DFT results

Sn2Pb9Si5 (R3m) by PET-OMat-S (machine-learned potential) → lowest Γ-point phonon frequency excluding acoustic modes (imaginary reported as negative) -36.72 cm^-1
HfS2O6 (P-3m1) by r2SCAN+D3(BJ) (remark: doubtful: two programs disagree under rev-vdW-DF2) → cell volume per atom 14.3 Å³ per atom
CAl4Cl6O (R3m), at 2 GPa by DD-r2SCANH → calculated E_gap 4.36 eV
TaNbV2O6 (R3) by PBEsol+DMFT → calculated E_gap 0.00 eV
La4FeCuCo2Ge8 (Cm) by r²SCAN → cell volume per atom 19.5 Å³ per atom
MgCo2 (Fd-3m), spins parallel by EV93 → magnetic moment per atom 0.97 Bohr magnetons per atom
ZnAs2Te (R3m), +1% biaxial strain in the (0001) plane, other dimensions held by HSE06+D3 → mean NN distance 2.536 angstrom, d_min(As–first shell) 2.473 angstrom, longest As–neighbour distance in the first coordination sphere 2.595 angstrom
NbMn2Ga (Fm-3m), no spin by RPA@PBEsol (remark: doubtful: it includes the strain energy of another functional's geometry) → total energy relative to the ferromagnetically initialized calculation 115.0 meV per Mn atom
ordered Cs0.5K0.5ZnSb (P-3m1) by GGA-PBEsol → bulk modulus B0 27 GPa
Ba3Ag2Sb4 (C2/m) by HSE → enthalpy of formation -0.83 eV/atom
Fe2PtAu3Ir2 (Pmmm), -0.8% biaxial strain in the (010) plane by PBEsol+DMFT → highest long-lived on-site d-electron moment in the paramagnetic (PM) phase 2.770 Bohr magnetons, largest equal-time local magnetic moment of any d shell 2.935 Bohr magnetons
Rb2Sn2PBi (P3m1) by TPSSh → calculated minimum direct energy gap 0.278 eV
Z-phase NbCrN by BEEF-vdW → cell volume per atom 11.3 Å³ per atom; vs measured: volume = 11.36 Å³/atom (diffraction)
HfZrPtTe6 (Cm) by HSE → calculated E_gap 0.41 eV
Sc2Rh4ZnGe (R-3m) by PET-OMat-S (machine-learned potential) → cell volume per atom 15.1 Å³ per atom
Ag8Sn (I4/mmm) by r2SCAN+SOC → enthalpy of formation 0.01 eV/atom